Calculated properties

Crystal; Space group; System; Theory; Remark; Result; observed
LaCu2; P6/mmm; -; DFT-r2SCAN; -; "DOS within ~0.2 eV of EF 0.585 states/eV per atom; mean magnitude of the group velocity on the Fermi surface 5.695 10⁵ m/s; directionally averaged bare plasma frequency 5.259 eV; ab-plane unscreened plasma frequency 5.643 eV; Drude ħω_p (c-axis component) 4.391 eV; product of resistivity and electron mean free path, averaged over directions 11.35 10⁻¹⁶ Ω m²"; -
B2 CaPd; -; -; WC; doubtful: the k-mesh, or the interpolation on it, may be too coarse; "DOS within ~0.2 eV of EF 0.391 states/eV per atom; mean magnitude of the group velocity on the Fermi surface 6.425 10⁵ m/s"; -
C49 TiSi2; Cmcm; -; DFT-r2SCAN; -; DOS within ~0.2 eV of EF 0.243 states/eV per atom; -
hexagonal close-packed rhenium; -; biaxially strained by -1.2% in the (0001) plane; DFT-r2SCAN; -; "DOS within ~0.2 eV of EF 0.705 states/eV per atom; mean magnitude of the group velocity on the Fermi surface 5.700 10⁵ m/s; ΔE vs. the undeformed cell 11.42 meV atom⁻¹; mean in-plane stress σ∥ (positive = tensile) -10.70 GPa"; -
CsCl-type ZrRu; -; -; DFT-PBEsol; -; "DOS within ~0.2 eV of EF 0.298 states/eV per atom; mean magnitude of the group velocity on the Fermi surface 6.340 10⁵ m/s; directionally averaged bare plasma frequency 4.961 eV; product of resistivity and electron mean free path, averaged over directions 15.72 10⁻¹⁶ Ω m²"; -
fluorite-type LaH2; Fm-3m; +3% biaxial strain in the (001) plane, other dimensions held; PBE+SOC; -; "DOS within ~0.2 eV of EF 0.338 states/eV per atom; mean magnitude of the group velocity on the Fermi surface 4.840 10⁵ m/s"; -
NbSiC2; P3m1; -; DFT-PBEsol; doubtful: the average over energy may be far from the value at the Fermi level itself, and can even change the other way; DOS within ~0.2 eV of EF 0.385 states/eV per atom; -
beryllium; P63/mmc; -; PBE+D3; -; "DOS within ~0.2 eV of EF 0.057 states/eV per atom; directionally averaged bare plasma frequency 5.761 eV; ab-plane unscreened plasma frequency 6.180 eV; Drude ħω_p (c-axis component) 4.816 eV; product of resistivity and electron mean free path, averaged over directions 18.89 10⁻¹⁶ Ω m²; basal-plane ρλ 16.77 10⁻¹⁶ Ω m²"; -
ZrIn; P4/nmm; -; DFT-r2SCAN; -; "DOS within ~0.2 eV of EF 1.219 states/eV per atom; mean magnitude of the group velocity on the Fermi surface 3.201 10⁵ m/s"; -
aluminium; -; under biaxial strain of +1.5% in the (001) plane, other dimensions fixed; DFT-PBEsol; -; "DOS within ~0.2 eV of EF 0.393 states/eV per atom; mean magnitude of the group velocity on the Fermi surface 14.96 10⁵ m/s; directionally averaged bare plasma frequency 12.51 eV; ab-plane unscreened plasma frequency 12.57 eV; Drude ħω_p (c-axis component) 12.38 eV; product of resistivity and electron mean free path, averaged over directions 4.944 10⁻¹⁶ Ω m²"; unstrained Al (Fm-3m): plasma energy 14.76 eV (Drude parameter), plasma energy 12.5 eV (Drude fit to optical data), plasma energy 14.76 eV (Drude fit to measurements, epsilon infinity taken as 1), product of resistivity and mean free path 7.6 10⁻¹⁶ Ω m² (single crystal, by Fuchs' model, residual resistivity against thickness)
HfRhCoAl; P4mm; using the TiRhCoAl cell parameters; DFT-PBE; -; "DOS within ~0.2 eV of EF 0.552 states/eV per atom; mean magnitude of the group velocity on the Fermi surface 3.372 10⁵ m/s"; -
tetragonal yttrium dicarbide; I4/mmm; applied [001]–[100] shear of +0.75%; DFT-r2SCAN; -; "DOS within ~0.2 eV of EF 0.241 states/eV per atom; mean magnitude of the group velocity on the Fermi surface 9.735 10⁵ m/s; directionally averaged bare plasma frequency 7.130 eV; product of resistivity and electron mean free path, averaged over directions 10.40 10⁻¹⁶ Ω m²"; -
kotulskite (PdTe); P63/mmc; -; DFT-r2SCAN; -; "DOS within ~0.2 eV of EF 0.471 states/eV per atom; mean magnitude of the group velocity on the Fermi surface 5.934 10⁵ m/s; Drude ħω_p (c-axis component) 6.558 eV; product of resistivity and electron mean free path, averaged over directions 10.55 10⁻¹⁶ Ω m²; basal-plane ρλ 13.32 10⁻¹⁶ Ω m²; ρλ along the c-axis 7.446 10⁻¹⁶ Ω m²"; -
GaAlAs2; R-3m; -; DFT (LDA); -; "DOS within ~0.2 eV of EF 0.493 states/eV per atom; mean magnitude of the group velocity on the Fermi surface 7.426 10⁵ m/s"; -
Heusler TiRu2Al; -; using the WRu2Al cell parameters; WC; doubtful: the average over energy may be far from the value at the Fermi level itself, and can even change the other way; DOS within ~0.2 eV of EF 0.928 states/eV per atom; -
L12 ScPd3; Pm-3m; -; DFT-PBEsol; -; "DOS within ~0.2 eV of EF 0.637 states/eV per atom; mean magnitude of the group velocity on the Fermi surface 3.758 10⁵ m/s; directionally averaged bare plasma frequency 4.826 eV; product of resistivity and electron mean free path, averaged over directions 11.18 10⁻¹⁶ Ω m²"; -
AgSbTe2; R-3m; -; DFT-PBEsol; doubtful; DOS within ~0.2 eV of EF 0.255 states/eV per atom; -
L11 PtCu; R-3m; -; AM05; -; "DOS within ~0.2 eV of EF 0.406 states/eV per atom; mean magnitude of the group velocity on the Fermi surface 7.658 10⁵ m/s; directionally averaged bare plasma frequency 7.184 eV; ab-plane unscreened plasma frequency 8.053 eV; Drude ħω_p (c-axis component) 5.013 eV; product of resistivity and electron mean free path, averaged over directions 7.963 10⁻¹⁶ Ω m²"; -
CaZn2Sb2; P-3m1; -1.5% biaxial strain in the (0001) plane; DFT-PBE; -; DOS within ~0.2 eV of EF 0.027 states/eV per atom; -
rock-salt hafnium(IV) carbide; Fm-3m; -; DFT-PBEsol; -; "DOS within ~0.2 eV of EF 0.143 states/eV per atom; shear modulus (VRH average) 193.4 GPa; aggregate Young's modulus Y (VRH) 463.0 GPa; second-order elastic constant C11 552.5 GPa; second-order elastic constant C12 105.6 GPa; second-order elastic constant C44 175.7 GPa"; shear modulus 182 GPa (NaCl type, 298 K, sample density 11.94 g/cm3, not fully dense), Young's modulus 424 GPa (rock salt), C11 500 GPa, C12 114 GPa (B1 NaCl, 298 K), C44 180 GPa
W2PdB2; Immm; using the W2CoB2 cell parameters; DFT-PBE; -; DOS within ~0.2 eV of EF 0.300 states/eV per atom; -
MgNi2Sb; Fm-3m; -; r²SCAN+SOC; -; "DOS within ~0.2 eV of EF 0.399 states/eV per atom; mean magnitude of the group velocity on the Fermi surface 6.522 10⁵ m/s"; -
fcc elemental lead; -; 1 GPa; AM05; -; "DOS within ~0.2 eV of EF 0.483 states/eV per atom; mean magnitude of the group velocity on the Fermi surface 14.64 10⁵ m/s"; -
NiAs-type SnCu; -; under biaxial strain of +2.4% in the (0001) plane, other dimensions fixed; DFT-PBE; -; "DOS within ~0.2 eV of EF 0.354 states/eV per atom; mean magnitude of the group velocity on the Fermi surface 10.79 10⁵ m/s; ΔE vs. the undeformed cell 12.06 meV atom⁻¹; mean in-plane stress σ∥ (positive = tensile) 3.756 GPa"; -